With Tersoff (force field), we obtain for orthorhombic tridymite (silica) (C222$_{1}$, #20) a volume of 15.7 Å³/atom. In experiments on it, the volume is 15.08 Å³/atom (diffraction).
With DFT (PBE), we obtain for the (110) tetragonal RuNiAl$_{2}$ surface (P4/mmm, #123) (8.4 Å thin film) (remark: doubtful: it includes the strain energy of another functional's geometry) a surface energy of 1.90 J/m2.
With DFT (PBE), we obtain for monoclinic FePdSn$_{2}$Pb$_{2}$ (C2, #5) a density of states within about 0.4 eV of the Fermi level of 0.683 states/eV per atom, a spin polarisation near the Fermi level of -33.46 % and a largest spin moment on one atom of 2.177 μB.
Calculations on W substituting for Ti (6-fold site) in TaTi2C2Si (P-6m2) (25% W) with DFT (PBE) yield a density of states within about 0.4 eV of the Fermi level of 0.401 states/eV per atom.
Calculations on the (10$\bar{1}$0) trigonal potassium aluminum molybdate surface (P$\bar{3}$m1, #164) (9.7 Å thin film) with HSE06@PBE yield a calculated band gap of 2.10 eV.
With PBE+D3, we obtain for the (110) surface of zinc-blende AlAs (F-43m) (6.0 Å film) an electron affinity of 4.98 eV. In experiments on AlAs (F-43m), the electron affinity is 3.5 eV (300 K).
With r2SCAN meta-GGA, we obtain for the (100) orthorhombic TaMo surface (Cmmm, #65) (6.5 Å thin film) a density of states at the Fermi level of 1.475 states/eV per atom.
With DFT (PBE), we obtain for the neutral point defect $\mathrm{V_{Cd}}$ (next to 2 Se and 2 Te) in orthorhombic ordered CdS$_{0.125}$Se$_{0.125}$Te$_{0.75}$ (Pmm2, #25) (32-atom cell, chemical potentials of the pure elements) (remark: doubtful) a formation energy of 2.67 eV.
With PET-OMAD-S+D3(BJ) (machine-learned potential), we obtain for monoclinic SiSSe (Pc, #7) a formation energy of -0.56 eV/atom.
Calculations on a sheet of 4H-CdI2 (P63mc) (3 layers) with PBEsol+D3(BJ) yield an electron affinity of 4.06 eV.
With r2SCAN meta-GGA, we obtain for the (11$\bar{2}$0) trigonal ordered Si$_{0.5}$Ge$_{0.25}$Sn$_{0.25}$ surface (P3m1, #156) (6.2 Å layer with hydrogen surface passivation) an electron affinity of 3.16 eV.
Calculations on a sheet of monoclinic Sb$_{4}$As$_{3}$Br$_{3}$ (C2/m, #12) (2-layer stack) with PBE+D3(BJ) yield a mean distance to the nearest neighbour of 2.806 Å, a height between the outermost atoms of 16.59 Å and a mean spacing of the layers of 9.456 Å.
Calculations on rhombohedral ordered Cd$_{0.5}$Zn$_{0.5}$Sn$_{0.5}$Ge$_{0.5}$O$_{3}$ (R3, #146) with MACE-MPA-0 (machine-learned potential) yield an energy of mixing from CdZnSn2O6 and CdZnGe2O6 in the R3 structure of 14.69 meV/atom.
With AM05, we obtain for the (101) surface of KInTe2 (I4/mcm) (11.3 Å film) an ionization energy of 4.61 eV.
Calculations on willemite-II Si3N4 (I-43d) with MS2 yield a calculated widest gap near the Fermi level of 4.444 eV and a calculated gap between filled and empty levels of 4.444 eV. When Si3N4 (amorphous) is measured, the band gap is 5.0 eV (approximate value).
With DFT (PBEsol), we obtain for monoclinic ordered Mg$_{0.2}$Zn$_{0.4}$Cd$_{0.4}$O (Cm, #8) a volume of 13.3 Å³/atom.
With vdW-DF-C09, we obtain for the (001) B1 lead sulfide surface (11.8 Å thin film) an ionization energy of 4.58 eV. Experiment gives PbS (Fm-3m) an ionisation energy of 5 eV (photoemission threshold).
Calculations on Au substituting for Mg in eta-MgZn2 (P63/mmc) (1 in 12) with DFT (PBE) (remark: doubtful: it includes the strain energy of another functional's geometry) yield a substitution energy of -0.21 eV.
With DFT (PBEsol), we obtain for the (11$\bar{2}$0) hexagonal barium disilicide surface (P6/mmm, #191) (6.2 Å thin film) a work function of 3.28 eV.
With DFT (PBE), we obtain for monoclinic ordered W$_{0.125}$Mo$_{0.875}$N (P2/m, #10) a density of states within about 0.4 eV of the Fermi level of 0.410 states/eV per atom.
Calculations on HgTe (F-43m) with PET-MAD-S 1.6 (machine-learned potential) yield a longitudinal speed of sound in a polycrystal of 2.548 km/s, a transverse speed of sound in a polycrystal of 1.075 km/s and an elastic Debye temperature of 110.0 K. Experimentally, it has a longitudinal speed of sound of 2.76 km/s (298 K) and a Debye temperature of 142 K (sphalerite, 0 K).
With DFT (PBEsol), we obtain for Zn substituting for Ga in InGaAl2N4 (P3m1) (1 in 4) a lattice constant a of 3.219 Å, a lattice constant c of 10.61 Å, a mean distance from the doped site to its 4 nearest neighbours of 2.021 Å and a change in volume per atom of 0.186 %.
Calculations on the (100) surface of rutile VO2 (P42/mnm) (6.8 Å film) with DFT (PBEsol) yield a surface energy of 0.78 J/m2.
Calculations on rhombohedral Zn$_{7}$S$_{4}$Se$_{2}$Te (R3m, #160) with r2SCAN meta-GGA yield a lattice constant a of 3.942 Å and a lattice constant c of 67.64 Å.